Calculated properties

Within DFT-LDA, trigonal Cu$_{2}$CdSnO$_{4}$ (P-31m, No. 162) is found to have a density of states within about 0.4 eV of the Fermi level of 0.170 states/eV per atom.
Within DFT (r2SCAN), hexagonal CaInGe (P-62m, No. 189) (in the CaCdGe lattice) is found to have a mean distance to the nearest neighbour of 2.858 Å and a mean distance from the In site to its 12 nearest neighbours of 3.180 Å.
alpha-vanadium(V) oxide was studied in PBE+D3(BJ) (remark: doubtful), where its lattice constant c equals 4.357 Å. As measured, it has a = 11.512, b = 4.371, c = 3.564 Å (alpha, orthorhombic layered, Pmnm setting, X-ray diffraction, on the paper's own axes).
orthorhombic V$_{2}$CuGe$_{4}$ (Cmcm, No. 63) was studied in DFT (PBE), where its largest spin moment on one atom equals 0.000 μB.
Within DFT (r2SCAN), monoclinic IrRu$_{7}$Ge$_{2}$Si$_{6}$ (Pm, No. 6) is found to have an energy of formation of -0.51 eV/atom.
Within LDA (VWN), a sheet of SnSSe is found to have a hole mass (harmonic mean over directions) of 0.337 m_e.
Within HSE06@PBE, orthorhombic ordered KCl$_{0.75}$Br$_{0.25}$ (Pmmm, No. 47) ((010) biaxial strain, ε = +1.2%) is found to have a calculated band gap of 6.00 eV.
An atomically thin sheet of NbWMoS$_{6}$ was studied in DFT-LDA, where its lattice constant a equals 3.188 Å, its lattice constant b equals 16.56 Å, its mean distance to the nearest neighbour equals 2.384 Å and its height between the outermost atoms equals 3.102 Å.
Within HSE06@PBE, hexagonal sodium telluride (P6$_{3}$/mmc, No. 194) is found to have a calculated smallest direct gap of 1.924 eV.
Within DFT (PBE), hexagonal RbIn$_{3}$Se$_{2}$ (P6/mmm, No. 191) is found to have a density of states within about 0.2 eV of the Fermi level of 0.352 states/eV per atom.
Within GFN1-xTB (tight binding), laitakarite (Bi$_{4}$Se$_{3}$) ((0001) biaxial strain, ε = -0.8%) is found to have a volume of 27.3 Å³/atom. When unstrained Bi4Se3 (R-3m) is measured, the volume is 30.08 Å³/atom (diffraction).
tetragonal TiZrCN (P4/mmm, No. 123) (+3% strain applied along the [100] axis) was studied in DFT-LDA, where its density of states within about 0.2 eV of the Fermi level equals 0.327 states/eV per atom, its mean Fermi velocity equals 6.135 10⁵ m/s, its energy relative to the unstrained cell equals 12.03 meV/atom and its uniaxial stress, positive in tension equals 11.91 GPa.
Ti3Co3Ge2Si (P-6) was studied in optB88-vdW, where its density of states within about 0.2 eV of the Fermi level equals 0.806 states/eV per atom.
Within GFN1-xTB (tight binding), trigonal Ga$_{2}$AlP$_{3}$ (P3m1, No. 156) ((0001) biaxial strain, ε = +2%) is found to have an energy relative to the unstrained cell of 7.851 meV/atom and a mean in-plane stress, positive in tension of 2.801 GPa.
tetragonal CdSnMgO$_{3}$ (P4mm, No. 99) (at p = 6 GPa) was studied in PBE+D3(BJ), where its lattice constant a equals 3.907 Å, its lattice constant c equals 10.23 Å, its density equals 6.451 g/cm³, its mean distance to the nearest neighbour equals 2.103 Å, its shortest distance from O to its first shell of neighbours equals 1.955 Å and its longest distance from O to its first shell of neighbours equals 2.287 Å.
layered hexagonal scandium mononitride (-3% strain applied along the [0001] axis) was studied in DFT (PBEsol), where its lattice constant a equals 3.717 Å, its lattice constant c equals 4.319 Å, its density equals 3.789 g/cm³, its mean distance to the nearest neighbour equals 2.146 Å, its shortest distance from Sc to its first shell of neighbours equals 2.146 Å and its longest distance from Sc to its first shell of neighbours equals 2.160 Å. When unstrained ScN (phase not stated) is measured, the density is 4.21 g/cm³ (theoretical density, cubic).
An atomically thin sheet of Bi$_{2}$ScIn$_{3}$Sb$_{2}$Te$_{12}$ was studied in HSEsol (remark: doubtful), where its electron affinity equals 5.08 eV.
Within DFT (PBE), tetragonal GaBP$_{2}$ (P-4m2, No. 115) is found to have a density of 3.713 g/cm³, a mean distance to the nearest neighbour of 2.123 Å, a lattice constant a of 3.505 Å, a lattice constant c of 5.186 Å and a mean distance from the Ga site to its 4 nearest neighbours of 2.314 Å.
Hf2NSe (Pmm2) was studied in DFT-LDA, where its volume equals 15.0 Å³/atom.
Within DFT (PBE), orthorhombic ZrVMn (Imma, No. 74) (+0.75% strain applied along the [010] axis) is found to have a longest distance from Mn to its first shell of neighbours of 2.528 Å and a mean transverse strain of -0.254 %.
β-PtAl was studied in DFT (PBE) (remark: doubtful: it includes the strain energy of another functional's geometry), where its energy relative to the P213 structure equals 112.6 meV/atom.
Within SevenNet-l3i5+D3(BJ) (machine-learned potential), an atomically thin sheet of ordered GaSe$_{0.5}$S$_{0.5}$ (remark: without LO-TO splitting) is found to have a top optical phonon of 309 cm-1.
Within rSCAN, tetragonal KMgSb (P4/nmm, No. 129) is found to have a calculated smallest direct gap of 1.669 eV.
Within DFT (PBEsol), rhombohedral TiWN$_{2}$ (R-3m, No. 166) is found to have a volume of 9.6 Å³/atom.
monoclinic ordered Hf$_{0.75}$Ti$_{0.25}$Te$_{2}$ (P2/m, No. 10) ((001) biaxial strain, ε = -0.75%) was studied in PBE+D3(BJ), where its density of states within about 0.4 eV of the Fermi level equals 0.340 states/eV per atom, its energy relative to the unstrained cell equals 1.062 meV/atom and its mean in-plane stress, positive in tension equals -0.734 GPa.
Fe3CoB4 (C2221) was studied in DFT (PBEsol), where its energy of formation equals -0.44 eV/atom.
rhombohedral PbHfO$_{2}$ (R3m, No. 160) was studied in DFT (PBE) (remark: doubtful: it includes the strain energy of another functional's geometry), where its energy of formation equals -1.97 eV/atom.
rhombohedral NbSSe (R3m, No. 160) was studied in PBE+D3(BJ), where its volume equals 19.7 Å³/atom.
Within rSCAN, Fe3Ni2 (Fmmm) (+1% biaxial strain in the (001) plane) is found to have a net moment of 1.87 μB/atom. Experiment gives unstrained Fe0.6Ni0.4 (alloy, Fm-3m) a saturation moment per atom of 1.78 μB (magnetisation).
Within DFT-LDA, orthorhombic Sr$_{3}$Fe$_{2}$O$_{5}$ (Immm, No. 71) ((001) biaxial strain, ε = +0.5%) is found to have a density of states within about 0.2 eV of the Fermi level of 0.495 states/eV per atom, a spin polarisation near the Fermi level of -70.24 % and a largest spin moment on one atom of 2.308 μB. In the lab, Sr3Fe2O5 (Immm) shows an ordered moment of 2.76 μB (for Fe, at 1.4 K, by neutron diffraction, on a powder).
Cu4NBr (P-43m) was studied in DFT (PBE) (remark: doubtful), where its hole mass (harmonic mean over directions) equals 1.124 m_e.
Within DFT (PBE), monoclinic ordered Ge$_{0.75}$Si$_{0.25}$O$_{2}$ (C2, No. 5) ((010) biaxial strain, ε = +0.8%) is found to have a static permittivity of 5.2.